DFT results

Crystal  Symmetry  System  measured  Theory  Remark  Result
Ga5PAs4  R3m  +2% biaxial strain in the (0001) plane  -  DFT (PBE)  -  cell volume per atom 24 Å³ per atom
BaNiTl4  Pmma  -  -  DFT (PBE)  -  maximum local spin moment 0.000 μ_B
CdCrMgO4  Imma  -  -  PBE+U  -  cell volume per atom 12 Å³ per atom
NdTe  Fm-3m  -  -  r2SCAN meta-GGA  without LO-TO splitting  highest Γ-point phonon frequency 141 cm-1
AlGa3InP5  R3m  -  -  GFN1-xTB (tight binding)  -  G_Hill 36.26 GPa; modulus of elasticity (Hill average) 92.89 GPa; stiffness matrix element C11 123.6 GPa; stiffness matrix element C12 45.75 GPa; stiffness matrix element C13 39.89 GPa; stiffness matrix element C33 138.6 GPa
BiGeMgP  R3m  +0.8% uniaxial strain along [1-100]  -  DFT (PBE)  -  mean carrier speed at the Fermi energy 7.472 10⁵ m/s; E(ε) − E(0) 0.292 meV/atom
ZrSn3S8  R-3m  +0.75% biaxial strain in the (0001) plane  -  r2SCAN meta-GGA  -  cell volume per atom 24 Å³ per atom
CdMnS2  P3m1  on the lattice of CdZnS2  -  DFT (PBEsol)  -  mean nearest-neighbour (NN) spacing 2.384 Å; average distance from the Mn site to its 4 nearest neighbors 2.373 Å
WZrS3Se  P3m1  at 4 GPa  -  PW91  -  mean density of states in a window of roughly ±0.2 eV centred on EF 0.277 states/eV per atom
tetragonal CuMnAs  P4/nmm  -  CuMnAs (tetragonal Cu2Sb type, P4/nmm): ordered moment = 3.6 μB (film, for Mn, 300 K, neutron diffraction)  DFT (PBE)  -  mean density of states in a window of roughly ±0.2 eV centred on EF 0.290 states/eV per atom; maximum local spin moment 3.409 μ_B
AlIn3O6  R3  -3.6% biaxial strain in the (0001) plane, other dimensions held  -  PBE+D2  -  computed band-gap energy 2.3 eV
B3N5Sb2  R3m  on the lattice of In2B3N5  -  DFT (PBEsol)  -  mean density of states in a window of roughly ±0.2 eV centred on EF 0.193 states/eV per atom
Al2BaHfO6  P4/mmm  on the lattice of SrAl2HfO6  -  DFT-LDA  -  computed band-gap energy 2.1 eV
Ba2FeNbO6  P4/mmm  -0.8% biaxial strain in the (110) plane  -  DFT (PBE)  -  net magnetization 0.4 μB per atom
Al2AsIn2P3  R3m  -1.2% biaxial strain in the (0001) plane  -  SevenNet-0 (machine-learned potential)  -  E(ε) − E(0) 2.680 meV/atom; half-trace of the in-plane stress tensor (compression negative) -1.495 GPa
Ca3PbO  Pm-3m  on the lattice of Ba3PbO  -  DFT (PBE)  doubtful  G_Hill 8.15 GPa; modulus of elasticity (Hill average) 14.18 GPa; stiffness matrix element C11 5.90 GPa; stiffness matrix element C12 2.67 GPa; stiffness matrix element C44 20.08 GPa; νH -0.130
Mg5O6Zn  P-3m1  -  -  HSE06@PBE  -  computed band-gap energy 5.7 eV
B1 CaO  -  +1% biaxial strain in the (001) plane  unstrained CaO (Fm-3m): density = 3.32 g/cm³ (293 K, approximate)  DFT (PBE)  -  ρ_calc 3.240 g/cm3; mean nearest-neighbour (NN) spacing 2.406 Å; smallest first-neighbour distance of calcium 2.406 Å; longest Ca–X distance (X = first-shell neighbor) 2.444 Å; out-of-plane strain normal to (001) -0.548 %
AlGaNP  P3m1  -2% biaxial strain in the (0001) plane  -  r2SCAN meta-GGA  -  cell volume per atom 15 Å³ per atom
C  -  sheet, +1% uniaxial strain in its plane, at right angles to a shortest lattice vector  -  LDA (VWN)  -  computed band-gap energy 0.0 eV
Sn4PbSi3  Pmm2  -  -  DFT (PBE)  doubtful  mean density of states in a window of roughly ±0.2 eV centred on EF 0.152 states/eV per atom
AlIn2Sb3  I-4m2  +1% biaxial strain in the (001) plane, other dimensions held  -  PET-OMat-S (machine-learned potential)  -  lowest Γ-point phonon frequency excluding acoustic modes (imaginary reported as negative) 40.80 cm-1
rhombohedral AlLaO3  R-3c  +2.25% uniaxial strain along [11-20]  unstrained AlLaO3 (R-3c): band gap = 5.6 eV (single crystal, optical measurement)  DFT (PBE)  -  computed direct band gap 3.744 eV
HgSe2Zn  P3m1  P3m1 order with 38% unlike pairs  -  DFT (PBE)  -  ρ_calc 6.499 g/cm3; mean nearest-neighbour (NN) spacing 2.553 Å; lattice parameter a 4.230 Å; unit cell dimension c 27.96 Å
InSc2AlO6  R3  +1% biaxial strain in the (0001) plane  -  DFT-LDA  doubtful  hole effective mass mh* harmonically averaged over directions 1.439 m_e
TaTe2  -  2D sheet  -  DFT-LDA  -  WF 5.2 eV
O6RuSnSr2  P4/mmm  -  -  MACE-MPA-0 (machine-learned potential)  -  cell volume per atom 13 Å³ per atom
N7V3W4  P3m1  +1.6% uniaxial strain along [0001]  -  revTPSS  -  mean density of states in a window of roughly ±0.4 eV centred on EF 0.436 states/eV per atom
ilmenite-type MnO3Sn  -  +1.5% biaxial strain in the (0001) plane  -  DFT (PBEsol)  -  net magnetization 0.0 μB per atom
HfO6Ta2  P-3m1  -  -  MACE-MPA-0 (machine-learned potential)  doubtful: it relaxed to a cell whose proportions differ from the given one's by over 8%  bulk modulus B 293 GPa
Cu6InSn  P4/mmm  +1% biaxial strain in the (001) plane, other dimensions held  -  DFT (PBE)  -  mean nearest-neighbour (NN) spacing 2.753 Å; smallest first-neighbour distance of tin 2.751 Å; longest Sn–X distance (X = first-shell neighbor) 2.763 Å
vacancy-ordered double perovskite Cs2I6Pt  -  +2.4% biaxial strain in the (111) plane  unstrained Cs2I6Pt (Fm-3m): optical gap = 1.3 eV (powder, UV-vis-NIR with integrating sphere)  DFT-LDA  -  computed band-gap energy 0.2 eV